According to r2SCAN+rVV10, orthorhombic osmium diboride in Pmmn has a bulk modulus of 329 GPa. Experiment gives it a bulk modulus of 365 GPa (X-ray diffraction under pressure).
At the vdW-DF-cx level, zinc-blende indium antimonide shows a bulk modulus of 42 GPa. As measured, it has a bulk modulus of 47 GPa (zincblende).
At the MS2 level, rock-salt RbF in Fm-3m shows a bulk modulus of 29 GPa. In experiments on it, the bulk modulus is 27 GPa (rocksalt, adiabatic).
According to r2SCAN+rVV10, scheelite-type barium tungstate in I4₁/a has a bulk modulus of 68 GPa. Measurements on it find a bulk modulus of 57 GPa (scheelite, powder x-ray diffraction under pressure).
According to revPBE, Reuss's bound, as under hydrostatic pressure, δ-aluminum oxyhydroxide in Pmn2₁ has a bulk modulus of 126 GPa. In experiments on it, the bulk modulus is 152 GPa (powder, static compression).
At the revPBE+D3, Reuss's bound, as under hydrostatic pressure level, tetragonal cerium vanadate in I4₁/amd shows a bulk modulus of 102 GPa. In experiments on it, the bulk modulus is 125 GPa (zircon, powder, 300 K, high-pressure synchrotron XRD).
At the rVV10 level, MnP-type nickel monosilicide in Pnma shows a bulk modulus of 158 GPa. Experiment gives it a bulk modulus of 165 GPa (powder, 300 K, synchrotron X-ray diffraction in a diamond anvil cell).
At the DFT (PBE) level, GdB₆ (gadolinium hexaboride) in Pm3̄m shows a bulk modulus of 169 GPa. Experiment gives it a bulk modulus of 190 GPa (single crystal, 298 K, X-ray compression).
According to r2SCANh, fcc lead has a bulk modulus of 46 GPa. Experiment gives it a bulk modulus of 43 GPa (fcc).
At the LAK level, tetragonal dimolybdenum nitride shows a bulk modulus of 295 GPa. Measurements on Mo2N (phase not stated) find a bulk modulus of 301 GPa.
At the DFT (PBE) level, Al₂W₃O₁₂ (aluminum tungstate) in Pbcn shows a bulk modulus of 63 GPa.
At the AFQMC, under hydrostatic pressure level, B3 aluminum arsenide (on the r2SCAN structure) (remark: in a supercell of 8 atoms, carried to the infinite crystal by the RPA) shows a bulk modulus of 79 GPa. Experimentally, it has a bulk modulus of 77.2 GPa.
At the revPBE level, magnesite (magnesium carbonate) shows a bulk modulus of 93 GPa. Experimentally, MgCO3 (R-3c) has a bulk modulus of 117 GPa (magnesite, single crystal, high-pressure single-crystal XRD).
At the LAK level, Mo2BC in Cmcm shows a bulk modulus of 316 GPa.
At the revPBE level, rhombohedral bismuth shows a bulk modulus of 23 GPa. As measured, Bi (R-3m) has a bulk modulus of 32.5 GPa (trigonal, single crystal, 300 K, Reuss value derived from single-crystal elastic constants).
At the DFT (PBEsol) level, BaMn₂P₂ in I4/mmm shows a bulk modulus of 95 GPa.
At the r2SCAN+rVV10 level, PbHfO₃ (lead hafnate) in Pbam shows a bulk modulus of 144 GPa. Experiment gives it a bulk modulus of 142 GPa (orthorhombic perovskite).
According to vdW-DF2, Fe₂As (diiron arsenide) in P4/nmm has a bulk modulus of 71 GPa. Experiment gives it a bulk modulus of 168.6 GPa (high-pressure synchrotron X-ray diffraction).
According to vdW-DF3-opt2, Ca₃Al₂Si₃O₁₂ garnet has a bulk modulus of 163 GPa. In the lab, Ca3Al2Si3O12 (Ia-3d) shows a bulk modulus of 167 GPa (grossular, 300 K).
At the optB88-vdW level, MgAgAs-type ErPdSb shows a bulk modulus of 94 GPa.
According to rVV10, rhombohedral bismuth ferrite has a bulk modulus of 109 GPa. Experiment gives BiFeO3 (R3c) a bulk modulus of 100 GPa (powder, synchrotron XRD in a diamond anvil cell at room temperature).
At the LAK level, fcc Ca in Fm-3m shows a bulk modulus of 19 GPa. In the lab, Ca (Fm-3m) shows a bulk modulus of 17.4 GPa (isothermal, piston-cylinder compression).
According to vdW-DF-cx, Reuss's bound, as under hydrostatic pressure, KCN (potassium cyanide) in Pmmn has a bulk modulus of 15 GPa. Experiment gives KCN (NaCl type, Fm-3m) a bulk modulus of 14.3 GPa.
At the rVV10 level, chalcopyrite CdSnAs2 in I-42d shows a bulk modulus of 47 GPa.
At the r2SCAN+D4 level, rock-salt europium sulfide in Fm3̄m shows a bulk modulus of 56 GPa. Measurements on it find a bulk modulus of 61.5 GPa (NaCl-type (B1), X-ray diffraction under pressure).
At the vdW-DF2 level, hcp terbium shows a bulk modulus of 40 GPa. Measurements on it find a bulk modulus of 38.7 GPa (CRC handbook value).
According to PET-OMat, Reuss's bound at 300 K, on a structure that the potential relaxed and DFT didn't, alpha-AgGaO2 in R-3m has a bulk modulus of 122 GPa. In experiments on it, the bulk modulus is 172 GPa (delafossite, powder, high-pressure X-ray diffraction).
According to revPBE, scheelite-type barium molybdate has a bulk modulus of 48 GPa. As measured, it has a bulk modulus of 56 GPa (scheelite, high-pressure synchrotron powder X-ray diffraction).
According to LAK, under hydrostatic pressure, chalcopyrite zinc germanium phosphide has a bulk modulus of 78 GPa. In the lab, it shows a bulk modulus of 79 GPa (energy-dispersive x-ray diffraction in a diamond anvil cell).
At the HSEsol level, triclinic CuWO4 in P-1 shows a bulk modulus of 123 GPa. When it is measured, the bulk modulus is 139 GPa.
At the r2SCAN meta-GGA level, inyoite (CaB₃O₃(OH)₅·4H₂O) shows a bulk modulus of 30 GPa.
At the DFT (PBEsol) level, almandine (Fe₃Al₂Si₃O₁₂) shows a bulk modulus of 171 GPa. Experimentally, Fe3Al2Si3O12 (Ia-3d) has a bulk modulus of 178 GPa (almandine).